Simulation summary

Q: What does DFT-HSE06 give for C10H7Br3N2O (P-1)?
A: The calculated direct band gap is 3.04 eV and the calculated SOC-corrected band gap is 3.01 eV.

Task: estimate the DFT-HSE06 result for K2ThSeS2 (C2/m).
Answer: calculated direct band gap 3.74 eV, calculated SOC-corrected band gap 3.58 eV and calculated minimum direct band gap with spin-orbit coupling 3.69 eV

Task: estimate the DFT-HSE06 result for C5H9N3O (P2_1/c).
Answer: calculated direct band gap 5.48 eV and calculated SOC-corrected band gap 5.48 eV

Task: estimate the DFT-HSE06 result for C20H14N4 (P-1).
Answer: calculated direct band gap 2.79 eV and calculated SOC-corrected band gap 2.67 eV

Task: estimate the r²SCAN+rVV10 result for Cs6TiS4 (P63mc).
Answer: calculated direct band gap 0.34 eV

Task: estimate the DFT-HSE06 result for AgPu(SO4)2 (C2/m).
Answer: calculated direct band gap 3.72 eV

Task: estimate the DFT-HSE06 result for YFeW2O8 (P-1).
Answer: calculated direct band gap 0.87 eV

Task: estimate the GW (G₀W₀@r²SCAN) result for chromium nitride (P6_3/mmc).
Answer: calculated direct band gap 1.50 eV, calculated SOC-corrected band gap 1.47 eV, VBM quasiparticle weight Z 0.69 and renormalisation factor Z at the conduction-band minimum 0.69

Task: estimate the DFT-HSE06 result for ZnV2Cl6 (C2/m).
Answer: calculated direct band gap 4.00 eV

Task: estimate the DFT-HSE06 result for C7H7NO3 (P-1).
Answer: calculated direct band gap 3.46 eV and calculated SOC-corrected band gap 3.42 eV

Q: What does DFT-HSE06 give for RbZnP3O9 (R32)?
A: The calculated direct band gap is 6.95 eV and the calculated SOC-corrected band gap is 6.91 eV.

Q: What does DFT-HSE06 give for RbZn4P3 (P4/mmm)?
A: The calculated direct band gap is 0.98 eV and the calculated SOC-corrected band gap is 0.96 eV.

Q: What does r²SCAN+rVV10 give for K3YI6 (R-3)?
A: The calculated direct band gap is 3.85 eV and the calculated SOC-corrected band gap is 3.59 eV.

Task: estimate the DFT-HSE06 result for GdHoCu2O2S2 (P4mm) (remark: 4f levels left out).
Answer: calculated direct band gap 2.70 eV

Task: estimate the DFT-HSE06 result for C15H10KNO5 (P2_1).
Answer: calculated direct band gap 2.97 eV and calculated SOC-corrected band gap 2.93 eV

Task: estimate the DFT-HSE06 result for HgTl2Te (R-3m).
Answer: calculated direct band gap 1.25 eV and calculated SOC-corrected band gap 0.00 eV

Task: estimate the DFT-HSE06 result for danburite (CaSi2B2O8).
Answer: calculated direct band gap 7.68 eV and calculated SOC-corrected band gap 7.68 eV

Task: estimate the GW (G₀W₀@r²SCAN) result for Cd2SnSiP4 (I-4).
Answer: calculated direct band gap 1.96 eV, VBM quasiparticle weight Z 0.76, renormalisation factor Z at the conduction-band minimum 0.78, calculated SOC-corrected band gap 1.95 eV and calculated minimum direct band gap with spin-orbit coupling 1.95 eV

Task: estimate the DFT-HSE06 result for Nd2Zr2O5S2 (I4/mmm) (remark: 4f levels left out).
Answer: calculated direct band gap 3.31 eV

Q: What does DFT-HSE06 give for AsP (C2/m)?
A: The calculated direct band gap is 0.58 eV, the calculated SOC-corrected band gap is 0.25 eV and the calculated minimum direct band gap with spin-orbit coupling is 0.57 eV.
As measured, AsP (alloy, Cmce) has a band gap of 0.23 eV (FTIR absorption). As measured, P0.5As0.5 (alloy, Cmce) has a band gap of 0.26 eV (absorption edge from polarised infrared reflection).

Q: What does DFT-HSE06 give for Sr2Zn2AsP2 (C2/m)?
A: The calculated direct band gap is 0.70 eV and the calculated SOC-corrected band gap is 0.63 eV.

Task: estimate the DFT-HSE06 result for In4SnSe7 (Pmn2_1).
Answer: calculated direct band gap 2.34 eV, calculated SOC-corrected band gap 2.26 eV and calculated minimum direct band gap with spin-orbit coupling 2.26 eV

Task: estimate the DFT-HSE06 result for K3Na3CoBr8 (R-3m).
Answer: calculated direct band gap 4.06 eV

Task: estimate the DFT-HSE06 result for KNa2AgBr4 (Cmcm).
Answer: calculated direct band gap 4.15 eV and calculated SOC-corrected band gap 4.08 eV